DFT results

Rh2CoNiAl4 [P4/mmm, No. 123]; MACE-MPA-0 (machine-learned potential); E_f: -0.85 eV atom⁻¹
Cs3NbO2S2 [Imm2]; LDA (remark: doubtful: it includes the strain energy of another functional's geometry); E_f: -1.83 eV atom⁻¹
Pd2NiSi2 [P3m1, No. 156]; r2SCAN; E_f: -0.09 eV atom⁻¹
Pd8Ga2Bi [C2/m, No. 12]; r2SCAN; E_f: -0.44 eV atom⁻¹
Sc2C2N4O [C2/c, No. 15]; r2SCAN+rVV10 (remark: doubtful: it includes the strain energy of another functional's geometry); E_f: -1.38 eV atom⁻¹
Au6Si2O7 [C2/m]; HSE06 (remark: doubtful: it includes the strain energy of another functional's geometry); E_f: -0.84 eV atom⁻¹
Pu2SOCl2 [P-4m2, No. 115]; PBEsol; E_f: -1.97 eV atom⁻¹
HfZr2N [Cmmm, No. 65]; RPA@r2SCAN; E_f: -0.94 eV atom⁻¹
C7Si [P-4m2, No. 115]; r2SCAN; E_f: 0.30 eV atom⁻¹
Sr3PbO4 [Pm-3m]; RPA@r2SCAN; E_f: -2.56 eV atom⁻¹
Mo2ZnC [R-3m, No. 166]; HSE06 (remark: doubtful: it includes the strain energy of another functional's geometry); E_f: 0.05 eV atom⁻¹
Ge2Sn3ZnO6 [P4mm, No. 99]; LDA (remark: doubtful: it includes the strain energy of another functional's geometry); E_f: -1.27 eV atom⁻¹
Sc2HfO [P63/mmc, No. 194]; LDA; E_f: -1.79 eV atom⁻¹
Nb4Ru2NiAl9 [P4mm]; revTPSS (remark: doubtful: it includes the strain energy of another functional's geometry); E_f: -0.30 eV atom⁻¹
Pt2ZrTeSe5 [Cm, No. 8]; PBEsol; E_f: -0.61 eV atom⁻¹
Cu3InO6 [Cmmm, No. 65]; r2SCAN (remark: doubtful); E_f: -0.90 eV atom⁻¹
V2Cu5Ni [P-4m2, No. 115]; r2SCAN; E_f: 0.12 eV atom⁻¹
SnHg5S6 [P2/m, No. 10]; PET-OMat-S (machine-learned potential); E_f: -0.06 eV atom⁻¹
NiAl [P213, No. 198]; optB88-vdW (remark: doubtful: it includes the strain energy of another functional's geometry); E_f: -0.64 eV atom⁻¹ [experimental value: NiAl (Pm-3m): formation enthalpy -133 kJ/mol (give or take 0.018, at room temperature, by solution calorimetry)]
Y2CrRu2 [Immm]; r2SCAN+rVV10; E_f: -0.13 eV atom⁻¹
UMn2Ge2 [I4/mmm, No. 139]; r2SCAN (remark: doubtful); E_f: -0.32 eV atom⁻¹
CuCrSnSe4 [Imma, No. 74]; MACE-MPA-0 (machine-learned potential); E_f: -0.41 eV atom⁻¹
PbNS3 [R-3]; vdW-DF3-opt1 (remark: doubtful: it includes the strain energy of another functional's geometry); E_f: 0.06 eV atom⁻¹
UGa [P-6m2, No. 187]; HSE06 (remark: doubtful); E_f: -0.25 eV atom⁻¹